We ran DFT-r2SCAN on hcp Zn [P63/mmc] (at 5 GPa) and found that its lattice constant a is 2.569 Å, its lattice constant c is 4.822 Å, its density is 7.879 g/cm³, its mean distance to the nearest neighbour is 2.569 Å, its shortest distance from Zn to its first shell of neighbours is 2.569 Å and its longest distance from Zn to its first shell of neighbours is 2.569 Å. When Zn (P63/mmc) at ambient pressure is measured, the density is 7.12 g/cm³ (typical engineering figure). When Zn (hex, P63/mmc) at ambient pressure is measured, a = 2.66 Å. We ran DFT-PBEsol on ordered Zn1.5Cd0.5SnO4 [Pm] (-1.2% uniaxial strain along [001]) and found that its lattice constant a is 5.344 Å, its lattice constant b is 3.288 Å, its lattice constant c is 9.508 Å, its density is 6.701 g/cm³, its mean distance to the nearest neighbour is 1.990 Å and its shortest distance from Cd to its first shell of neighbours is 2.084 Å. We ran DFT-r2SCAN on Au5CuSn6 [P-3m1] (-1.6% biaxial strain in the (0001) plane) and found that its lattice constant a is 4.256 Å, its lattice constant c is 16.64 Å, its density is 11.20 g/cm³, its mean distance to the nearest neighbour is 2.762 Å, its shortest distance from Au to its first shell of neighbours is 2.608 Å and its longest distance from Au to its first shell of neighbours is 2.857 Å. When NaSb3O9 [P6/mmm] (+2% biaxial strain in the (0001) plane) is calculated with DFT-PBE, the lattice constant a is 7.656 Å, the lattice constant c is 3.958 Å, the density is 4.399 g/cm³, the mean distance to the nearest neighbour is 2.051 Å, the shortest distance from Na to its first shell of neighbours is 2.665 Å and the longest distance from Na to its first shell of neighbours is 2.665 Å. We ran DFT-r2SCAN on Au2CuSn3 [C2/m] and found that its lattice constant a is 13.07 Å, its lattice constant b is 4.308 Å, its lattice constant c is 9.162 Å, its density is 10.47 g/cm³, its mean distance to the nearest neighbour is 2.703 Å and its β of the conventional cell is 91.29 °. We ran DFT (LDA) on ordered Zn0.25Cd0.75Te [P-43m] and found that its lattice constant a is 6.317 Å, its density is 6.013 g/cm³, its mean distance to the nearest neighbour is 2.679 Å, its shortest distance from Zn to its first shell of neighbours is 2.621 Å and its longest distance from Zn to its first shell of neighbours is 2.621 Å. We ran DFT-PBEsol on ordered AgGa0.5Al0.5S2 [I-4] (+0.8% biaxial strain in the (001) plane) and found that its lattice constant a is 5.686 Å, its lattice constant c is 10.34 Å, its density is 4.377 g/cm³, its mean distance to the nearest neighbour is 2.331 Å, its shortest distance from Ag to its first shell of neighbours is 2.512 Å and its longest distance from Ag to its first shell of neighbours is 2.515 Å. When InBPSb [R3m] (at 3 GPa) is calculated with DFT-PBEsol, the lattice constant a is 3.852 Å, the lattice constant c is 19.40 Å, the density is 5.562 g/cm³, the mean distance to the nearest neighbour is 2.168 Å, the shortest distance from In to its first shell of neighbours is 2.459 Å and the longest distance from In to its first shell of neighbours is 2.761 Å. We ran DFT-PBE on ReMoO5 [Cc] (at 2 GPa) and found that its lattice constant a is 12.70 Å, its lattice constant b is 4.825 Å, its lattice constant c is 5.413 Å, its density is 7.401 g/cm³, its mean distance to the nearest neighbour is 1.883 Å and its shortest distance from Re to its first shell of neighbours is 1.840 Å. When frohbergite (iron ditelluride) (-1% uniaxial strain along [010]) is calculated with DFT-PBE, the lattice constant a is 5.270 Å, the lattice constant b is 6.195 Å, the lattice constant c is 3.898 Å, the density is 8.117 g/cm³, the mean distance to the nearest neighbour is 2.542 Å and the shortest distance from Te to its first shell of neighbours is 2.542 Å. When FeTe2 (Pnnm) is measured, a = 5.29, b = 6.27, c = 3.86 Å (on the paper's own axes). When unstrained FeTe2 (frohbergite, Pnnm) is measured, the density is 8.057 g/cm³ (calculated from X-ray cell). When InGaAlN3 [Cmc2_1] (+0.5% biaxial strain in the (010) plane) is calculated with DFT-PBEsol, the lattice constant a is 3.274 Å, the lattice constant b is 17.01 Å, the lattice constant c is 5.334 Å, the density is 5.670 g/cm³, the mean distance to the nearest neighbour is 1.939 Å and the shortest distance from In to its first shell of neighbours is 2.115 Å. When CoAgCu [Imm2] is calculated with DFT-PBEsol, the lattice constant a is 2.626 Å, the lattice constant b is 3.583 Å, the lattice constant c is 8.235 Å, the density is 9.873 g/cm³, the mean distance to the nearest neighbour is 2.557 Å and the shortest distance from Cu to its first shell of neighbours is 2.522 Å.